Computed values

When VHf3N4 (Pmmm) is calculated with PBEsol+SOC (remark: doubtful: the run may have ended in a false, metastable or unconverged electronic or spin state), the average DOS within approximately ±0.2 eV of the Fermi level is 0.495 states/eV per atom and the largest local spin magnetic moment μ_spin is 0.001 Bohr magnetons.
We ran N12 on Zn5MgTe6 (P3m1) (remark: doubtful: it includes the strain energy of another functional's geometry) and found that its formation energy is -0.43 eV atom⁻¹.
When SnYLa2N (P4/mmm) is calculated with SCAN, the average DOS within approximately ±0.2 eV of the Fermi level is 0.693 states/eV per atom.
When Au2PtY (P4/mmm) is calculated with optB86b-vdW, the average DOS within approximately ±0.2 eV of the Fermi level is 0.662 states/eV per atom and the average v_F is 4.753 10⁵ m/s.
When Ba2RbSbO (P4/mmm) is calculated with DFT-r2SCAN, the harmonic mean of the directional hole effective masses is 0.269 mₑ.
When IrNaCs2F6 (Fm-3m) is calculated with DD-r2SCANH, the calculated band gap E_g is 7.32 eV.
We ran DFT-r2SCAN on MoPt2-type Pt2V (biaxial ε_∥ = +2%, (001) plane) and found that its lowest q = 0 optical phonon frequency ν_opt (minus sign if imaginary) is 101.3 cm⁻¹.
When HfTi2Pt4Sb4 (I-42m) is calculated with PET-MAD-S 1.6 (machine-learned potential), the volume is 22.3 Å³ per atom.
We ran DFT-PBEsol on fergusonite LaNbO4 (C2/c) (-1.6% uniaxial strain along [001]) and found that its ε(0) is 23.1. In the lab, unstrained LaNbO4 (C2/c) shows a static permittivity of 19.3 (ceramic, microwave frequency).
We ran PET-OMat-S (machine-learned potential) on La2CuNi2 (Immm) and found that its bulk modulus B_0 is 76 GPa.
We ran DFT-r2SCAN on SnNb4C2P (P-6m2) and found that its phonon-limited in-plane resistivity ρ_ab at room temperature is 21.36 micro-ohm cm, its c-axis resistivity due to electron-phonon scattering at room temperature is 55.59 micro-ohm cm, its electron-phonon coupling strength λ is 0.554 and its electronic MFP λ_e (T = 300 K) is 4.968 nm.
When β-silicon nitride (P6_3/m) is calculated with DFT-PBEsol (remark: without LO-TO splitting), the highest phonon wavenumber at q = 0 (without LO–TO splitting) is 1040 cm⁻¹. Measurements on it find a highest zone-centre phonon of 1047 cm⁻¹ (Raman).